Simulation summary

Formula	Space group	System	Functional	Calculated band gap [eV]	observed
NiAgCu2	I-4m2	(100) surface, 3.7 Å film	DFT-LDA	0.00	-
GeBiSbTe4	R3m	-	DFT-LDA	0.33	GeBiSbTe4 (trigonal, R-3m): band gap = 0.2 eV
Ga₂AlInP₄	Cm	(010) surface, slab thickness = 7.9 Å	PBE+D3(BJ)	1.77	-
VHfS₄	P2/c	nanosheet, number of layers: 1	PBE+D3(BJ)	0.00	-
rock salt CaTe	Fm3̄m	(001) surface, slab thickness = 15.7 Å	HSE06 hybrid DFT	2.45	bulk CaTe (Fm-3m): optical gap = 4.1 eV
hexagonal La2O3	P-3m1	(0001) surface, 6.0 Å film	HSE06@PBE	5.41	bulk La2O3 (P-3m1): band gap = 5.5 eV
Ba2TiO4	I4/mmm	-	DFT (PBE)	1.81	-
NbTaYLaO₈	C2	-	AM05	3.72	-